First-principles data

Zr₂GeO₆ (Immm, orthorhombic) by SevenNet-0 (machine-learned potential) → volume 10.8 Å³/atom
GaAlNP (P3m1) by GGA-PBEsol → volume 15.0 Å³/atom
CaSi2 (I41/amd) by LAK → density of states within about 0.2 eV of the Fermi level 0.243 states/eV per atom
K5AgSe3 (P-62m), -0.75% biaxial strain in the (0001) plane by GGA-PBEsol → volume 35.2 Å³/atom
BaAl2ZrO6 (R32), at 6 GPa by rigid-ion Morse (force field) → volume 10.6 Å³/atom
matlockite (PbFCl) (P4/nmm) by GGA-PBEsol → static dielectric constant 38.9
Cd₄FeGaO₇ (P6₃/mmc, hexagonal) by r²SCAN → largest spin moment on one atom 4.150 μB
defect chalcopyrite zinc selenogallate (I-4, tetragonal) by GGA-PBE → hole mass (harmonic mean over directions) 0.282 m_e
Ti₄NiP (P4/mcc, tetragonal) by PET-OMat-S (machine-learned potential) → formation energy -0.63 eV/atom
Ga₃ScO₆ (R32, rhombohedral) by GGA-PBEsol (remark: doubtful) → hole mass (harmonic mean over directions) 3.008 m_e
Ti₂HfCN₂ (Immm, orthorhombic), at 16 GPa by GGA-PBE → lattice constant a 3.040 Å, lattice constant b 4.348 Å, lattice constant c 9.100 Å, density 8.677 g/cm³, mean distance to the nearest neighbour 2.138 Å, shortest distance from Ti to its first shell of neighbours 2.129 Å
rutile-type iridium(IV) oxide by GGA-PBEsol → lowest optical phonon at the zone centre (negative if imaginary) 172.2 cm⁻¹
NiGe (nickel monogermanide) (P6₃/mmc, hexagonal) by LDA → calculated band gap 0.00 eV
perovskite potassium metatantalate, -1% biaxial strain in the (001) plane by GGA-PBEsol → density 7.150 g/cm³, mean distance to the nearest neighbour 2.142 Å, shortest distance from K to its first shell of neighbours 2.790 Å, longest distance from K to its first shell of neighbours 2.809 Å, strain normal to the (001) plane 0.351 %; vs expt.: unstrained KTaO3 (cubic perovskite, Pm-3m): density 7.012 g/cm³
TaNbN₂ (P-6, hexagonal) by LAK (remark: doubtful: it includes the strain energy of another functional's geometry) → formation energy -1.30 eV/atom
K₃Cu₃As₂ (R-3m, rhombohedral), +3% biaxial strain in the (0001) plane, other dimensions held by r²SCAN (remark: doubtful) → hole mass (harmonic mean over directions) 0.908 m_e
Sb₂TiAlO₆ (Pmm2, orthorhombic) by LDA (remark: doubtful: it includes the strain energy of another functional's geometry) → formation energy -2.30 eV/atom
AlB₂As₃ (P-3m1, trigonal), at 1 GPa by r²SCAN → calculated band gap 0.00 eV
rock-salt titanium(III) nitride by r²SCAN → density of states within about 0.2 eV of the Fermi level 0.409 states/eV per atom, mean Fermi velocity 7.300 10⁵ m/s, shear modulus (Hill average) 200.4 GPa, Young's modulus (Hill average) 490.6 GPa, elastic constant C11 613.5 GPa, elastic constant C12 137.8 GPa; vs expt.: shear modulus 173 GPa (Brillouin scattering), Young's modulus 450 GPa (298 K), C11 625 GPa (cubic), C12 165 GPa (cubic)
NaBaTiBiO₆ (F-43m, cubic) by r²SCAN → mean electron effective mass 0.35 m_e
Al4SbAs3 (P-43m), +1.5% biaxial strain in the (001) plane by GGA-PBE → volume 25.5 Å³/atom
kochkarite (PbBi₄Te₇) (P-3m1, trigonal) by PBE+D3(BJ) → hole mass (harmonic mean over directions) 0.069 m_e
GaAl₂N₃ (P-3m1, trigonal), +1.2% biaxial strain in the (10-10) plane by HSE06@PBE → calculated smallest direct gap 5.187 eV; vs expt.: GaAl2N3 (alloy, P63mc): band gap 4.87 eV (film, optical transmittance and reflectance)
alpha-germanium(II) telluride, at 3 GPa by SevenNet-l3i5 (machine-learned potential) → lowest optical phonon at the zone centre (negative if imaginary) 75.26 cm⁻¹
SnSiO₄ (Ima2, orthorhombic) by r²SCAN → volume 23.6 Å³/atom
Al3BP2As2 (Pmm2) by HSE → calculated smallest direct gap 1.413 eV
CuPt-ordered Ga₂PAs, +3% uniaxial strain along [0001] by GGA-PBE → mean transverse strain -0.463 %
RuNi2Si6 (P-3m1) by r²SCAN → volume 13.6 Å³/atom
In4Al2N5Sb (Cm) by optB88-vdW (remark: doubtful: it includes the strain energy of another functional's geometry) → formation energy -0.38 eV/atom
HfWN2 (P-6m2) by PET-OMAD-S (machine-learned potential) → shear modulus (Hill average) 132.1 GPa, Young's modulus (Hill average) 344.1 GPa, elastic constant C11 460.0 GPa, elastic constant C12 204.6 GPa, elastic constant C13 216.7 GPa, elastic constant C33 423.4 GPa
CoBC (P-6m2, hexagonal) by SevenNet-l3i5 (machine-learned potential) (remark: doubtful: it relaxed to a cell whose proportions differ from the given one's by over 8%) → volume 7.0 Å³/atom
CPb₃ (P-4m2, tetragonal), +2% biaxial strain in the (001) plane by GGA-PBEsol → density of states within about 0.2 eV of the Fermi level 0.538 states/eV per atom, mean Fermi velocity 6.473 10⁵ m/s, mean in-plane stress, positive in tension 1.229 GPa